First-principles data

Sr2CaWO6 (strontium calcium tungsten oxide) (Fm-3m), under an applied pressure of 4 GPa by HSE06@PBE → calculated energy band gap 4.71 eV [experiment: Sr2CaWO6 (P21/c) at ambient pressure: band gap = 3.6 eV (powder, diffuse reflectance)]
NaYMnO4 (sodium yttrium manganese oxide) (Pbcm) by PBE+U → total magnetic moment per atom 0.43 μB/atom
face-centered cubic Rh by DFT (PBE) → atomic volume 14.0 A^3/atom [experiment: volume = 13.75 Å³/atom (diffraction)]
CaMg2Br6 (calcium magnesium bromide), 2D sheet by DFT (r2SCAN) → conduction band minimum below the vacuum level 2.41 eV
WMo2Si6 (C222), -1% biaxial strain in the (010) plane by DFT (PBEsol) → atomic volume 13.1 A^3/atom
BaAl2ZrO6 (R32), at 2 GPa by DFT (PBEsol) → calculated energy band gap 3.11 eV
rutile SnO2 (P4_2/mnm), biaxial ε∥ = -1%, (001) plane by revPBE → calculated energy band gap 1.16 eV [experiment: unstrained SnO2 (P42/mnm): band gap = 3.5 eV (approximate)]
Sc2TaBiO8 (scandium tantalum bismuth oxide) (I-4), in the unit cell of Sc2TaNbO8 by r2SCAN+rVV10 → mh* (harmonic average over directions) 1.772 m₀
HfNb4N5 (hafnium niobium nitride) (Immm), under an applied pressure of 4 GPa by DFT (PBEsol) → electronic DOS in a window of about ±0.2 eV centered on the Fermi energy 0.353 states/eV per atom
W2S3Se (P-3m1), biaxial ε∥ = +2.4%, (0001) plane by SevenNet-0+D3(BJ) (machine-learned potential) → atomic volume 18.8 A^3/atom
rock-salt LaP (Fm-3m) by DFT (PBE) → E_form -1.60 eV/atom [experiment: formation enthalpy = -72.2 kcal/mol (NaCl type)]
intermetallic Fe2Pt3 (R-3m), non-spin-polarized by r2SCAN+rVV10 → electronic DOS in a window of about ±0.4 eV centered on the Fermi energy 1.410 states/eV per atom
tetragonal ZrO2 by GW (G0W0 from PBE) → calculated energy band gap 5.58 eV [experiment: band gap = 5.8 eV (tetragonal)]
FeCu3 (P4/mmm), +2.4% biaxial strain in the (001) plane by PET-OMat-S (machine-learned potential) (remark: doubtful) → ΔE vs. the undeformed cell 2.827 meV per atom, direction-averaged in-plane stress σip (positive for tension) 1.327 GPa
ferroelectric orthorhombic HfO2 by DFT (r2SCAN) → calculated energy band gap 4.89 eV [experiment: HfO2 (phase not stated): band gap = 6.0 eV (gate oxide)]
NiB (nickel boride) (P6_3/mmc), biaxial ε∥ = +2%, (0001) plane by DFT (PBEsol) → electronic DOS in a window of about ±0.2 eV centered on the Fermi energy 0.554 states/eV per atom, mean Fermi speed 3.746 10⁵ m/s, ΔE vs. the undeformed cell 5.739 meV per atom, direction-averaged in-plane stress σip (positive for tension) 5.470 GPa